Simulation summary

| Formula | Space group | Case | Method | Remark | Result | experimental value |
|---|---|---|---|---|---|---|
| HfVGe | - | (001) film, about 7 Å thick (on the ordered crystal's own axes), with Pb for the outermost Ge | PBE | - | workfunction 3.65 eV | - |
| Ge<sub>3</sub>Sn | P3m1, trigonal | phosphorus substituting for germanium (next to 1 Ge and 3 Sn), substitution level 1/27 | PET-MAD-S 1.6 (machine-learned potential) | - | substitution energy -0.10 eV | - |
| Ag<sub>2</sub>GeLi | - | (110) surface slab, about 9 Å thick, with magnesium in place of the outermost silver | PBE | - | ⟨d<sub>NN</sub>⟩ 2.726 Å; height difference Δz between the highest and lowest atoms 7.244 Å; substituent–host nearest-neighbor distance in the film 2.754 Å | - |
| Si<sub>2</sub>Sn | I-4m2, tetragonal | bismuth substituting for tin, substitution level 1/10 | SevenNet-0 (machine-learned potential) | - | substitution energy 0.81 eV | - |
| SnSiO4 | Cmmm | (010) surface, 12.9 Å film | MS2 | - | EA 5.68 eV | - |
| W2SeTe3 | C2/m | sheet, 2 layers | rev-vdW-DF2 | - | ⟨d<sub>NN</sub>⟩ 2.643 Å; height difference Δz between the highest and lowest atoms 10.62 Å; average spacing between neighboring layers 6.929 Å | - |
| CrB-type CaSi | - | - | SCAN | - | density of states within about 0.4 eV of the Fermi energy 0.356 states/eV per atom | - |
| GeTlY | Cmcm, orthorhombic | (010) slab, t<sub>film</sub> = 15.5 Å | PET-OMat-S (machine-learned potential) | - | specific surface energy 0.90 J/m2 | - |
| Mo3Al2C | P4132 | neutral Mo vacancy, 24-atom cell, from the pure elements | LDA | doubtful: it includes the strain energy of another functional's geometry | formation energy E<sub>f</sub> 2.10 eV | - |
| LiRhAl2 | Fm-3m | (110) surface, 8.5 Å film | PBE | doubtful: it includes the strain energy of another functional's geometry | specific surface energy 1.23 J/m2 | - |
| 6H-CSi | P6<sub>3</sub>mc, hexagonal | neutral copper interstitial, 48 atoms per supercell | WC | - | calculated maximum gap around the Fermi energy 1.795 eV; calculated gap between the highest occupied and lowest unoccupied levels 0.000 eV | undoped CSi (6H, P63mc): band gap 3.03 eV (0 K, indirect) |
| GaInSe<sub>2</sub> | Cm, monoclinic | freestanding sheet, 1-layer | optB86b-vdW | - | calculated minimum direct band gap 1.803 eV | - |
| L10 NiPt | P4/mmm, tetragonal | - | PBEsol | - | mass per unit volume 16.43 g cm⁻³; ⟨d<sub>NN</sub>⟩ 2.604 Å; mean bond length at the Ni site for 12-fold coordination 2.629 Å; mean bond length at the Pt site for 12-fold coordination 2.629 Å | - |
| Ta3Sn | Pm-3n | Nb substituting for Ta, 1 in 24 | PBE | - | unit-cell parameter a 5.320 Å; average distance from the dopant site to its 14 nearest neighbors 3.094 Å; relative change in volume per atom -0.027 % | - |
| Se<sub>2</sub>Te<sub>2</sub>TiV | Pm, monoclinic | freestanding sheet, 1-layer | PBE+D3(BJ) | - | net magnetic moment μ 0.23 μ_B/atom | - |
| coloradoite (HgTe) | - | (110) slab, t<sub>film</sub> = 13.8 Å | PBE | doubtful: it includes the strain energy of another functional's geometry | specific surface energy 0.11 J/m2 | - |
| CGe<sub>4</sub>Si<sub>4</sub>Sn | Cm, monoclinic | neutral silicon monovacancy (site 3 of 4), 30-atom host supercell, chemical potentials taken from the elemental phases | BLYP | doubtful: it includes the strain energy of another functional's geometry | formation energy E<sub>f</sub> 0.11 eV | - |
| Te | P3<sub>1</sub>21, trigonal | (0001) slab, t<sub>film</sub> = 6.0 Å | SCAN | - | VBM depth below vacuum 5.75 eV | Te (P3121): ionisation energy 4.9 eV (photoemission threshold) |
| rock-salt ClCs | Fm-3m, cubic | - | PBE | doubtful: it includes the strain energy of another functional's geometry | E<sub>form</sub> -2.01 eV atom⁻¹ | ClCs (Pm-3m): formation enthalpy -2.311 eV/atom (298 K) |
| Ga<sub>2</sub>In<sub>2</sub>S<sub>3</sub>Se | P3m1, trigonal | - | PBE+D3(BJ) | - | unit-cell parameter a 3.764 Å; unit-cell edge length c 15.99 Å | - |
| AlInMgO<sub>4</sub> | Imma, orthorhombic | neutral indium monovacancy, 28 atoms per supercell | BLYP | - | net spin magnetization integrated over the cell 3 μB; largest atomic spin magnetic moment 0.445 μB | - |
| α-F<sub>3</sub>Ga | - | cadmium substituting for gallium, substitution level 1/8 | r2SCAN | - | unit-cell parameter a 4.961 Å; unit-cell edge length c 13.36 Å; average distance from the dopant site to its 6 nearest neighbors 2.110 Å; relative change in volume per atom 2.936 % | - |
| BC<sub>2</sub>Sc<sub>2</sub> | I4/mmm, tetragonal | with -0.75% equibiaxial strain applied parallel to (001) | PBEsol | - | unit-cell parameter a 3.277 Å; unit-cell edge length c 10.62 Å | unstrained BC2Sc2 (I4/mmm): a = 3.326, c = 10.674 Å (diffraction) |
| Sb<sub>2</sub>Se<sub>3</sub> | - | freestanding sheet | PBE+D3(BJ) | - | EA 4.83 eV | - |
| Al<sub>4</sub>Sr | I4/mmm, tetragonal | zirconium substituting for strontium, substitution level 1/5 | SCAN | - | density of states within about 0.4 eV of the Fermi energy 0.402 states/eV per atom | - |
| Se<sub>2</sub>Te<sub>2</sub>TiZr | - | freestanding sheet | LDA | - | density of states within about 0.4 eV of the Fermi energy 0.331 states/eV per atom | - |
| InN | F-43m, cubic | (110) slab, t<sub>film</sub> = 8.9 Å | LDA | - | EA 5.11 eV | InN (P63mc): electron affinity 5.8 eV |
| Al<sub>5</sub>As<sub>3</sub>P<sub>2</sub> | Cm, monoclinic | (010) slab, t<sub>film</sub> = 5.9 Å | HSE03 | - | EA 5.04 eV | - |
| AuSb<sub>2</sub> | Pa-3, cubic | gallium substituting for gold, substitution level 1/8 | PBEsol | - | density of states within about 0.4 eV of the Fermi energy 0.374 states/eV per atom | - |
| Pd<sub>3</sub>Pt<sub>2</sub> | Immm, orthorhombic | (010) slab, t<sub>film</sub> = 7.9 Å | PBEsol | - | workfunction 5.34 eV | - |
| GeSb<sub>2</sub>Se<sub>4</sub> | R3m, rhombohedral | - | r2SCAN | doubtful | electron band mass 0.18 m_0 | - |
| Ge<sub>3</sub>LaRh | I4mm, tetragonal | (100) slab, t<sub>film</sub> = 8.9 Å | optB88-vdW | - | density of states within about 0.2 eV of the Fermi energy 0.509 states/eV per atom | - |